CaMg2I6 (P-31m)
functional: DFT (r2SCAN)
bulk elastic modulus: 26 GPa

Ni8Pd (I4/mmm)
functional: DFT (r2SCAN)
bulk elastic modulus: 214 GPa

HfNb3TeS (P4mm)
functional: DFT (r2SCAN)
bulk elastic modulus: 90 GPa

CoSi2P3 (Imm2)
functional: DFT-PBEsol
bulk elastic modulus: 116 GPa

Sc3MoO6 (Ia-3)
functional: r2SCAN+U
bulk elastic modulus: 187 GPa

CoAl3O6 (R32)
functional: DFT (r2SCAN)
bulk elastic modulus: 261 GPa

Gd3CuO6 (P-1)
functional: r2SCAN+U
bulk elastic modulus: 137 GPa

AgSbS2 (C2/c)
functional: DFT (r2SCAN)
bulk elastic modulus: 42 GPa

LuMgFe4Si4 (P4/mmm)
functional: DFT (r2SCAN)
bulk elastic modulus: 124 GPa

CaY2Ti2O7 (Cm)
functional: r2SCAN+U
bulk elastic modulus: 157 GPa

CaMn2F6 (Immm)
functional: r2SCAN+U
bulk elastic modulus: 106 GPa

TiNb2Fe2Co2Zn (P-4m2)
functional: DFT (r2SCAN)
bulk elastic modulus: 168 GPa

Mn2IrPd2Be (P4/mmm)
functional: DFT (r2SCAN)
bulk elastic modulus: 171 GPa

AgIO3 (Pbca)
functional: r2SCAN+rVV10
bulk elastic modulus: 44 GPa

FeOsO4 (Cmmm)
functional: DFT (r2SCAN)
bulk elastic modulus: 213 GPa

PaSc2C2 (P-3m1)
functional: DFT (r2SCAN)
bulk elastic modulus: 88 GPa

Ti2W10Re3Mn (R-3m)
functional: DFT (r2SCAN)
bulk elastic modulus: 280 GPa

Fe6CN3 (P1)
functional: DFT (r2SCAN)
bulk elastic modulus: 138 GPa

Li4Ni3Pd3Nb2O16 (P1)
functional: r2SCAN+U
bulk elastic modulus: 111 GPa

Ti3Ru2Ir3Si2O20 (Cmmm)
functional: r2SCAN+U
bulk elastic modulus: 272 GPa

KPdSb2 (R3m)
functional: r2SCAN+rVV10
bulk elastic modulus: 41 GPa

LiAsF6 (R-3)
functional: DFT (r2SCAN)
bulk elastic modulus: 22 GPa

MnTi2O6 (I41md)
functional: r2SCAN+U
bulk elastic modulus: 235 GPa

blue vitriol (CuSO4·5H2O)
functional: r2SCAN+rVV10
bulk elastic modulus: 39 GPa

GdLuO3 (Pnma)
functional: DFT (r2SCAN)
bulk elastic modulus: 160 GPa

AlPO4 (I41)
functional: DFT (r2SCAN)
bulk elastic modulus: 32 GPa
measured: AlPO4 (berlinite, P3121): bulk modulus = 29.3 GPa (298 K, adiabatic, constant electric field)

AlPS4 (P-42c)
functional: r2SCAN+rVV10
bulk elastic modulus: 20 GPa

Mg3IrO6 (R-3)
functional: DFT (r2SCAN)
bulk elastic modulus: 159 GPa

Mn3SiO8 (Pmc21)
functional: r2SCAN+U
bulk elastic modulus: 163 GPa

CoPd3S (R-3c)
functional: DFT (r2SCAN)
bulk elastic modulus: 146 GPa

defect chalcopyrite HgGa2Se4
functional: r2SCAN+rVV10
bulk elastic modulus: 41 GPa
measured: bulk modulus = 39 GPa (powder, high-pressure XRD to 13.2 GPa in methanol-ethanol)

TiMnRuAl (F-43m)
functional: r2SCAN+rVV10
bulk elastic modulus: 153 GPa